Computed values

1. CaYCo2Ga (space group Imm2): r2SCAN Debye temperature Θ$_{D}$ from the average sound velocity 313.3 K
2. ordered Ag$_{2}$Cd$_{0.5}$Hg$_{0.5}$Br$_{4}$ (space group Amm2): r2SCAN median optical transition energy E$_{med}$ 7.486 eV
3. MnFe5In4 (space group P4/mmm): PBEsol magnetic moment per atom 1.18 μB per atom
4. ordered Zr$_{0.5}$Ti$_{2.5}$S$_{4}$ (space group Cmmm): GFN1-xTB (tight binding) computed E$_{gap}$ 0.00 eV
5. Mn$_{2}$B (space group I4/mcm), +1.5% strain applied along the [100] axis: PBEsol average volume per atom 8.6 Å³/atom; vs measured: unstrained Mn2B (I4/mcm): volume 9.29 Å³/atom (diffraction)
6. Na$_{2}$TiF$_{6}$ (space group P$\bar{3}$1m): HSE06 computed E$_{gap}$ 7.13 eV
7. Sr$_{2}$HfNiO$_{6}$ (space group P4/mmm), under biaxial strain of -2.25% in the (110) plane: LDA spin polarisation of the electronic states near the Fermi level -9.66 %, largest atomic spin magnetic moment 0.067 μ_B
8. ordered Hf$_{0.5}$Ti$_{0.5}$O$_{2}$ (space group Pmmn): r2SCAN (remark: doubtful) directionally averaged hole effective mass (harmonic mean) 1.219 m_0
9. UFeGa (space group P$\bar{6}$2m): mBEEF (remark: doubtful) electronic density of states near the Fermi level (within about 0.2 eV) 1.546 states/eV per atom, spin polarisation of the electronic states near the Fermi level 55.87 %, largest atomic spin magnetic moment 2.036 μ_B
10. C2H8FN4O4P (space group Cc), -1.5% uniaxial strain along [001], other dimensions held: r2SCAN+rVV10 computed minimum direct energy gap 5.554 eV
11. Al4SiO8 (space group C2/m): PBEsol average volume per atom 9.6 Å³/atom
12. Ti$_{2}$CoAl$_{2}$ (space group R3m): PBEsol average volume per atom 14.9 Å³/atom
13. Sr$_{3}$Sb$_{2}$O$_{4}$Te$_{2}$ (space group R$\bar{3}$m): MACE-MPA-0+D3(BJ) (machine-learned potential) (remark: without LO-TO splitting) ω$_{max}$(Γ) 408 1/cm
14. Ba$_{2}$MnP$_{2}$O$_{8}$ (space group C2/m), under biaxial strain of +0.8% in the (001) plane: PBEsol largest atomic spin magnetic moment 4.190 μ_B, energy relative to the unstrained structure 0.919 meV per atom, average in-plane stress (tensile positive) 1.127 GPa
15. Pu$_{2}$O$_{3}$ (space group P$\bar{3}$m1): SOGGA11 (remark: doubtful) computed E$_{gap}$ 0.00 eV
16. Na3Ba3Sb2Bi (space group P-62m), +1.2% shear strain between [11-20] and [0001]: HSE06 electron effective mass m* 0.15 m_0
17. NbSe$_{2}$ (space group P6$_{3}$/mmc): v2-sregTM computed E$_{gap}$ 0.00 eV; vs measured: NbSe2 (P-6m2): band gap 0 eV (a metal, no gap)
18. SrCoPdO$_{6}$ (space group P$\bar{3}$1m), uniaxially strained by +2% along [0001], zero transverse strain: optPBE-vdW largest atomic spin magnetic moment 1.105 μ_B
19. Ir$_{7}$Pb (space group Fm$\bar{3}$m): PBEsol (remark: without LO-TO splitting) ω$_{max}$(Γ) 212 1/cm
20. Sm$_{2}$Mn$_{2}$In (space group P4/mbm): PBE a-axis length 7.476 Å, c lattice constant 4.122 Å
21. Cr$_{2}$Co (space group Fd$\bar{3}$m): OFR2 average volume per atom 11.0 Å³/atom
22. Pb$_{7}$SiC$_{4}$ (space group P3m1): rVV10 computed E$_{gap}$ 0.00 eV
23. ZnAsP (space group P3m1), cell parameters taken from ZnSbP: r2SCAN mean nearest-neighbour distance 2.610 Å, average of the 6 shortest interatomic distances from the As site 2.737 Å
24. ScIrCoSi (space group F-43m): r2SCAN+rVV10 electronic density of states near the Fermi level (within about 0.2 eV) 0.262 states/eV per atom, average electron speed at the Fermi level 5.307 10⁵ m/s, spin polarisation of the electronic states near the Fermi level 94.79 %, largest atomic spin magnetic moment 1.245 μ_B
25. Zr3MnAl3Si2 (space group P-62m): r2SCAN elastic tensor component C$_{33}$ 247.6 GPa, elastic tensor component C$_{44}$ 122.4 GPa, Poisson's ratio from the Hill-averaged bulk and shear moduli 0.226, longitudinal sound speed in the polycrystalline material 7.067 km/s, aggregate shear-wave velocity V$_{S}$ 4.208 km/s, Debye temperature Θ$_{D}$ from the average sound velocity 543.3 K
26. MgVN$_{2}$ (space group R$\bar{3}$m), nonmagnetic calculation: PBEsol electronic density of states near the Fermi level (within about 0.4 eV) 0.486 states/eV per atom, total energy referenced to the ferromagnetically initialised calculation 0.68 meV per V atom
27. Hf$_{4}$FeAl$_{2}$O (space group P$\bar{3}$m1): r2SCAN electronic density of states near the Fermi level (within about 0.2 eV) 0.559 states/eV per atom, spin polarisation of the electronic states near the Fermi level 13.61 %, largest atomic spin magnetic moment 2.062 μ_B
28. NpGe3 (space group P4/mmm): PBEsol a-axis length 4.168 Å, c lattice constant 4.124 Å, crystallographic density D$_{x}$ 10.55 g/cm³, mean nearest-neighbour distance 2.932 Å
29. Ag$_{3}$TaSSe$_{3}$ (space group R3m), +2% biaxial strain parallel to (11$\bar{2}$0), zero out-of-plane strain: HSE06 mean nearest-neighbour distance 2.461 Å, distance from selenium to the closest atom in its first coordination shell 2.450 Å, longest Se–X distance (X = first-shell neighbor) 2.699 Å
30. C3H6N2S (space group P21/c), at 0.5 GPa: MS1 computed minimum direct energy gap 4.149 eV
31. K$_{2}$CuC$_{2}$O$_{6}$ (space group Fdd2), under 9 GPa pressure: AM05 largest atomic spin magnetic moment 0.531 μ_B
32. FeZn$_{2}$Al$_{6}$ (space group P$\bar{6}$2m), under biaxial strain of +0.5% in the (0001) plane: rMS-RPBEl computed E$_{gap}$ 0.00 eV